Computed values

Task: estimate the PBE result for terbium iron garnet (Tb3Fe5O12).
Answer: lattice constant a 12.448 Å
Experiment gives it a = 12.436 Å (garnet, 298 K).

Q: What does HSE06+D3 give for tetragonal TlInSe2 (I4/mcm)?
A: The elastic constant C33 is 89.9 GPa, the elastic constant C44 is 16.4 GPa and the elastic constant C66 is 15.3 GPa.
Experimentally, it has a C33 of 83.54 GPa (single crystal, ultrasonic pulse-echo overlap), a C44 of 11.88 GPa (single crystal, ultrasonic pulse-echo overlap) and a C66 of 11.24 GPa (single crystal, ultrasonic pulse-echo overlap).

Task: estimate the BLYP result for Bi2Mo2O9 (P2_1/c, no. 14).
Answer: volume 16 Å³/atom
Experimentally, it has a volume of 14.81 Å³/atom (diffraction).

Task: estimate the PBE0 result for triiron silicide (Fm-3m, no. 225).
Answer: spin moment of Fe 2.99 μB
Experimentally, Fe3Si (Fm-3m) has an ordered moment of 2.2 μB (DO3, for Fe, Fe [B] site, 8 Fe neighbours).

Q: What does r2SCAN+D3 give for rubidium tetrachloroaurate (C2/c, no. 15)?
A: The volume is 29 Å³/atom.
As measured, it has a volume of 29.33 Å³/atom (diffraction).

Q: What does r2SCAN+rVV10 give for Bi2Mo3O12 (P21/c)?
A: The lattice constant a is 7.678 Å, the lattice constant b is 11.364 Å, the lattice constant c is 11.843 Å and the cell angle β is 115.12 degrees.

Task: estimate the optB86b-vdW result for D024 TiNi3.
Answer: bulk modulus 205 GPa

Task: estimate the PBE0 result for α-cadmium arsenide (I4_1/acd, no. 142).
Answer: formation energy -0.2 eV/atom
In the lab, it shows a formation enthalpy of -41.8 kJ/mol (298.15 K).